DFT results

Mg$_3$P$_2$O$_8$ [R$\bar{3}$m] was studied in MACE-MPA-0 (machine-learned potential), where its max. Γ phonon freq. (computed cell) equals 1155 cm-1. Within PBEsol, the (11$\bar{2}$0) surface of Nb$_2$CN [P3m1] (4.9 Å film) is found to have a surface energy per unit area of 1.58 J m-2. Within PBEsol, the (11$\bar{2}$0) surface of Cu$_2$AgCo [P$\bar{6}$m2] (6.5 Å film) is found to have a N(E) within ~0.2 eV of E$_F$ of 0.706 states/eV per atom, a near-E$_F$ spin polarization of -48.24 % and a maximum local spin moment of 1.753 Bohr magnetons. Within PBE0, ZnMgSi$_2$O$_6$ [I222] (remark: doubtful: it includes the strain energy of another functional's geometry) is found to have a ΔE$_{mix}$ vs. Ibam ZnSiO$_3$ and Ibam MgSiO$_3$ of -3.813 meV atom⁻¹. Within PBEsol, O substituting for N in VTiCN [R3m] (14.3% O) is found to have a lattice parameter a of 2.949 angstrom, a lattice parameter c of 14.53 angstrom, a ⟨d$_{NN}$⟩ (dopant site, 6-fold coordination) of 2.182 angstrom and a relative change in mean atomic volume of 0.503 %. Within MACE-MPA-0 (machine-learned potential), Ni4CuAgTe8 [F-43m] is found to have a bulk modulus K of 60 GPa. The (010) surface of Nb2AsP [Imm2] (5.1 Å film) was studied in PET-OMAD-S (machine-learned potential), where its surface energy per unit area equals 2.62 J m-2. As measured, unstrained RbScO2 (β, P63/mmc) has a = 3.25, c = 12.79 Å (X-ray diffraction). Within PBE, RbScO2 [P63/mmc] (under -4.5% of biaxial strain in the (0001) plane) is found to have a lattice parameter a of 3.137 angstrom and a lattice parameter c of 13.06 angstrom. When WSSe (alloy, P63/mmc) is measured, the optical gap is 1.77 eV (1 layer, micro-photoluminescence peak). WSSe [Cm] was studied in PBE+D3(BJ), where its theoretical direct band gap equals 1.663 eV. A neutral Ru vacancy (site 1 of 3) in Ru3Ir5 [Amm2] (32-atom cell, Ir-rich) was studied in PBEsol, where its formation enthalpy equals 1.71 eV. Within optB86b-vdW, the (100) surface of rutile iridium oxide (9.0 Å film) (remark: doubtful: it includes the strain energy of another functional's geometry) is found to have a surface energy per unit area of 2.42 J m-2. In experiments on CdSe (P63mc), the volume is 28.05 Å³/atom (diffraction). CdSe [Fm-3m] was studied in PET-OMAD-S (machine-learned potential), where its mean atomic volume equals 22.3 Å³ per atom. CsRbAgSbCl6 [F-43m] was studied in LDA, where its mean atomic volume equals 27.8 Å³ per atom. Within BLYP, CoWHf [Fmmm] is found to have a N(E) within ~0.2 eV of E$_F$ of 0.803 states/eV per atom. The (11$\bar{2}$0) surface of SnMgSSe [R3m] (3.9 Å film) was studied in LDA, where its theoretical energy gap equals 2.20 eV. Cr$_4$CdZnS$_8$ [F$\bar{4}$3m] was studied in BLYP (remark: doubtful: it includes the strain energy of another functional's geometry), where its ΔE$_{mix}$ vs. Fd$\bar{3}$m ZnCr$_2$S$_4$ and Fd$\bar{3}$m CdCr$_2$S$_4$ equals 5.962 meV atom⁻¹. Within MACE-MPA-0 (machine-learned potential), the point defect Sb$_{Sn}$ in Si$_2$GeSn [P$\bar{4}$m2] (under +0.75% of biaxial strain in the (001) plane, 1 in 8) is found to have a ΔE$_{sub}$ of 0.19 eV. The point defect Fe$_{Al}$ in L12 tantalum trialuminide (1 in 24) was studied in LDA (remark: doubtful: it includes the strain energy of another functional's geometry), where its ΔE$_{sub}$ equals -0.89 eV. The point defect Mn$_{Ni}$ in NiPdCo [P3m1] (11.1% Mn) was studied in LDA, where its N(E) within ~0.4 eV of E$_F$ equals 1.233 states/eV per atom, its near-E$_F$ spin polarization equals -53.49 %, its net spin magnetisation per cell equals 26.67 Bohr magnetons and its maximum local spin moment equals 3.077 Bohr magnetons. HfZrO$_4$ (HZO) [Pmmn] was studied in PBE (remark: doubtful: it includes the strain energy of another functional's geometry), where its enthalpy of formation equals -3.46 eV atom⁻¹. The point defect Va$_{Hf}$[0] (next to 3 C and 3 N) in ZrHf$_2$CN$_2$ [P3m1] (24-atom cell) was studied in PBEsol, where its N(E) within ~0.4 eV of E$_F$ equals 0.167 states/eV per atom. Within PBE, the (100) surface of Cd$_2$SnTe$_3$ [I4/mmm] (6.6 Å film) is found to have a theoretical energy gap of 0.00 eV. Within PBEsol, the point defect Va$_{Na}$[0] in Ag$_6$LiNa [C2/m] (32-atom cell) is found to have a N(E) within ~0.4 eV of E$_F$ of 0.265 states/eV per atom. In the lab, CaF2 (Fm-3m) shows an ionisation energy of 11.96 eV (printed as work function, Fermi energy plus half the gap). The (111) surface of fluorite calcium fluoride (12.6 Å film) was studied in r2SCAN+D4, where its ionization energy equals 8.51 eV. Within r²SCAN, the (11$\bar{2}$0) surface of Al$_2$Ga$_2$SbAs$_3$ [R3m] (6.2 Å film) (remark: doubtful: it includes the strain energy of another functional's geometry) is found to have a surface energy per unit area of 0.74 J m-2. As measured, PbO (P4/nmm) has a volume of 19.64 Å³/atom (diffraction). alpha-lead(II) oxide was studied in rev-vdW-DF2, where its mean atomic volume equals 20.5 Å³ per atom. The (0001) surface of α-quartz germanium dioxide (7.6 Å film) was studied in PBEsol, where its electron affinity equals 5.43 eV. WVTi$_3$Si$_3$ [P6$_3$22] was studied in rSCAN (remark: doubtful: the average over energy may be far from the value at the Fermi level itself, and can even change the other way), where its N(E) within ~0.4 eV of E$_F$ equals 0.626 states/eV per atom. The (11-20) surface of BaSrF4 [R-3m] (8.6 Å film) was studied in revTPSS, where its ionization energy equals 6.45 eV. Within LDA, the (010) surface of GaIn$_2$AsP$_2$ [Cc] (18.5 Å film) is found to have an ionization energy of 5.28 eV. Within HSEsol, GaB$_2$Al$_3$N$_6$ [P31m] is found to have a theoretical widest DOS gap near the Fermi level E$_F$ of 5.279 eV and a theoretical energy of the lowest unoccupied state relative to the highest occupied state of 5.279 eV. A substitutional vanadium impurity at the tungsten site in tetragonal tungsten disilicide [I4/mmm] (under -2.4% of biaxial strain in the (001) plane, 1 in 9) was studied in PET-OMAD-S (machine-learned potential), where its ΔE$_{sub}$ equals -0.46 eV.